First-principles data

MoSi2-type Ti2Pd (space group I4/mmm), As substituting for Pd, 1 in 9
functional: DFT-HSE06
electronic DOS in a window of about ±0.4 eV centered on the Fermi energy: 0.524 states/eV per atom

CaYPd5Si2 (space group P4/mmm), Sc substituting for Y, 1 in 4
functional: DFT-PBEsol
electronic DOS in a window of about ±0.4 eV centered on the Fermi energy: 0.460 states/eV per atom

Au2Zn2In (space group I4/mmm), Pb substituting for In, 1 in 5
functional: WC
electronic DOS in a window of about ±0.4 eV centered on the Fermi energy: 0.305 states/eV per atom

1T-TiSe2 (space group P-3m1), Hf substituting for Ti, 11.1% Hf
functional: DFT-r2SCAN
electronic DOS in a window of about ±0.4 eV centered on the Fermi energy: 0.278 states/eV per atom

triclinic copper tungstate
functional: vdW-DF-C09
remark: not the ground state
electronic DOS in a window of about ±0.4 eV centered on the Fermi energy: 0.405 states/eV per atom
largest on-site spin moment: 0.000 μ_B
measured: ordered moment = 0.67 μB (triclinic cuproscheelite, for Cu)

In5CoSc (space group #123), neutral Sc-on-Co antisite defect, 28-atom cell
functional: DFT-HSE06
electronic DOS in a window of about ±0.4 eV centered on the Fermi energy: 0.367 states/eV per atom

GaLa2Si3 (space group #69), K at the La position (next to 4 Ga and 8 Si), 25% K
functional: r²SCAN+SOC
electronic DOS in a window of about ±0.4 eV centered on the Fermi energy: 0.479 states/eV per atom

La2NTe (space group #66)
functional: optPBE-vdW
electronic DOS in a window of about ±0.4 eV centered on the Fermi energy: 0.539 states/eV per atom

Ru2ScGe2 (space group #139)
functional: SG4
electronic DOS in a window of about ±0.4 eV centered on the Fermi energy: 0.569 states/eV per atom

Ti3AlC2 (space group P63/mmc)
functional: optB88-vdW
electronic DOS in a window of about ±0.4 eV centered on the Fermi energy: 0.334 states/eV per atom

AlYGe (space group #139)
functional: DFT (LDA)
electronic DOS in a window of about ±0.4 eV centered on the Fermi energy: 0.441 states/eV per atom

In4Rh2Sc3 (space group #174), Cd at the In position (12-fold site), 1 in 12
functional: N12
electronic DOS in a window of about ±0.4 eV centered on the Fermi energy: 0.570 states/eV per atom

AlCo5MoTa (space group #38), neutral Al-on-Co antisite defect (site 3 of 3), 32-atom cell
functional: DFT-PBEsol
electronic DOS in a window of about ±0.4 eV centered on the Fermi energy: 0.852 states/eV per atom

delafossite CoPtO2
functional: DFT-HSE06
electronic DOS in a window of about ±0.4 eV centered on the Fermi energy: 0.066 states/eV per atom

ZnPt3Ca2 (space group #166), neutral N interstitial defect, 24-atom cell
functional: vdW-DF3-opt2
electronic DOS in a window of about ±0.4 eV centered on the Fermi energy: 0.361 states/eV per atom

Ag2CaGe2 (space group #139), neutral Ge-on-Ag antisite defect, 25-atom cell
functional: rSCAN
electronic DOS in a window of about ±0.4 eV centered on the Fermi energy: 0.255 states/eV per atom

Pd2PtTe6 (space group #164), I at the Te position (site 2 of 3), 1 in 24
functional: v2-sregTM
electronic DOS in a window of about ±0.4 eV centered on the Fermi energy: 0.465 states/eV per atom

Pd3ZrSc2 (space group #123)
functional: DFT-HSE06
electronic DOS in a window of about ±0.4 eV centered on the Fermi energy: 0.682 states/eV per atom

Ga11Ta8Hf12Ge (space group #38)
functional: N12
electronic DOS in a window of about ±0.4 eV centered on the Fermi energy: 0.526 states/eV per atom

Sn3TiS4Te4 (space group #5), Nb at the Sn position (next to 2 S and 4 Te), 1 in 6
functional: rev-vdW-DF2
electronic DOS in a window of about ±0.4 eV centered on the Fermi energy: 0.388 states/eV per atom

NbSc2Ba3O9 (space group #164), neutral Ba vacancy (site 1 of 2), 30-atom cell
functional: DFT-HSE06
electronic DOS in a window of about ±0.4 eV centered on the Fermi energy: 0.487 states/eV per atom

NiRhFeMo (space group #119), neutral Mo-on-Ni antisite defect, 36-atom cell
functional: DFT-PBEsol
electronic DOS in a window of about ±0.4 eV centered on the Fermi energy: 0.913 states/eV per atom
spin polarization near the Fermi level: -12.03 %
net spin magnetisation per cell: 18.15 μ_B
largest on-site spin moment: 2.126 μ_B

Nb5B2As (space group #69)
functional: BEEF-vdW
electronic DOS in a window of about ±0.4 eV centered on the Fermi energy: 0.315 states/eV per atom

RhYMg (space group #157), Zr at the Y position, 1 in 9
functional: DFT-HSE06
electronic DOS in a window of about ±0.4 eV centered on the Fermi energy: 0.485 states/eV per atom

MoTaSe3Te (space group #25), neutral Mo vacancy (next to 4 Se and 2 Te), 24-atom cell
functional: OFR2
remark: doubtful: the cells may differ in a second way, such as a distortion that only some of them made, so their differences needn't come from the stated change
electronic DOS in a window of about ±0.4 eV centered on the Fermi energy: 0.428 states/eV per atom

Ca5SbP2 (space group #69), Bi at the P position, 1 in 8
functional: optB86b-vdW
electronic DOS in a window of about ±0.4 eV centered on the Fermi energy: 0.289 states/eV per atom

Ga2Ti3N (space group #213), C at the N position, 1 in 4
functional: r²SCAN+SOC
electronic DOS in a window of about ±0.4 eV centered on the Fermi energy: 0.729 states/eV per atom

WUC2 (space group #62)
functional: DFT-HSE06
electronic DOS in a window of about ±0.4 eV centered on the Fermi energy: 0.506 states/eV per atom

Pt3RuSr2Ge4 (space group #115), neutral Sr-on-Pt antisite defect (5-fold site), 30-atom cell
functional: DFT-r2SCAN
electronic DOS in a window of about ±0.4 eV centered on the Fermi energy: 0.375 states/eV per atom

NiCo7Ru4 (space group #156), Pt at the Ru position (site 4 of 4), 8.33% Pt
functional: DFT-r2SCAN
electronic DOS in a window of about ±0.4 eV centered on the Fermi energy: 0.959 states/eV per atom
spin polarization near the Fermi level: -25.88 %
net spin magnetisation per cell: 38.34 μ_B
largest on-site spin moment: 1.914 μ_B

GaPtZr4 (space group #97), Y at the Zr position, 1 in 16
functional: DFT-HSE06
remark: doubtful: the cells may differ in a second way, such as a distortion that only some of them made, so their differences needn't come from the stated change
electronic DOS in a window of about ±0.4 eV centered on the Fermi energy: 0.777 states/eV per atom

Al4GaRhSc (space group #123), neutral Rh vacancy, 28-atom cell
functional: DFT-r2SCAN
electronic DOS in a window of about ±0.4 eV centered on the Fermi energy: 0.311 states/eV per atom